Calculated properties

Crystal	Symmetry	Case	Method	Cell volume per atom [Å3/atom]	experiment
CsRbS3	Cmc21	-	r²SCAN+rVV10	31.3	-
CoAlCr2O6	R3, No. 146	-	r²SCAN+U	9.2	-
Hf3Ti2Ir3	P63/mcm, No. 193	-	r²SCAN	17.5	-
Rb3Sr2Gd3O8	R-3m	-	GGA-PBE	17.8	-
LuNiBC	P4/nmm	-	r²SCAN	11.3	-
AgTe3	C2, No. 5	-	r²SCAN	36.9	AgTe3 (R3m): volume = 28.44 Å³/atom (diffraction)
Rb2MgAu4Te4	C222, No. 21	-	r²SCAN+rVV10	32.6	-
TlAg2AlS4	I-4, No. 82	-	r²SCAN+rVV10	23.0	-
ordered MnI1.5Cl0.5	C2, No. 5	-	r²SCAN+U+rVV10	36.3	-
Cs2PdCl4	P4/mmm	-	r²SCAN	37.7	volume = 36.76 Å³/atom (diffraction)
CaB2O4 (calcium metaborate)	Pna21, No. 33	-	r²SCAN	8.9	CaB2O4 (Pccn): volume = 10.35 Å³/atom (diffraction)
BiInSe3	Pnma, No. 62	-	r²SCAN+rVV10	27.4	-
fergusonite YNbO4	C2/c	-	GGA-PBEsol	12.1	volume = 12.36 Å³/atom (diffraction)
Mg4ReN5	P-1, No. 2	-	GGA-PBEsol	12.8	-
KRh(CN)2	Amm2, No. 38	-	r²SCAN	16.7	-
BaCdSi2O6	C2/c, No. 15	-	r²SCAN	13.4	-
Na3BeH5	I4/mcm, No. 140	-	r²SCAN	10.9	-
LiMnRhGa	F-43m, No. 216	-	r²SCAN	13.6	-
NiIn2Sn	P-3m1, No. 164	-	r²SCAN	21.7	-
MoCrBH	P4/mbm, No. 127	-	r²SCAN	8.7	-
ordered LiBr0.2Cl0.8	R-3m, No. 166	-	GGA-PBE	17.8	-
Sc2PdPt	Fm-3m, No. 225	-	GGA-PBE	18.1	-
CdAl2Se4 (cadmium aluminum selenide)	Amm2, No. 38	-	HSEsol	25.5	CdAl2Se4 (I-4): volume = 25.20 Å³/atom (diffraction)
Cs5Cd2Tl10	C2/m, No. 12	-	r²SCAN	39.9	-
KBa2GdTe4	Fmm2	-	r²SCAN+rVV10	39.8	-
TiCrAlC	P-6m2, No. 187	-	r²SCAN	12.6	-
Lu2Be4O	P-6m2, No. 187	-	r²SCAN	13.5	-
NaPdIn	P4/nmm, No. 129	-	r²SCAN	23.2	-
La2Pt3Ge5	Ibam	-	r²SCAN	19.6	-
Ca2Pd9B5	P3m1, No. 156	-	r²SCAN	15.0	-
Cs4Pb4Sn5	I4, No. 79	non-spin-polarized	GGA-PBE	49.6	-
PbFeF7	P21, No. 4	-	r²SCAN+U	13.0	-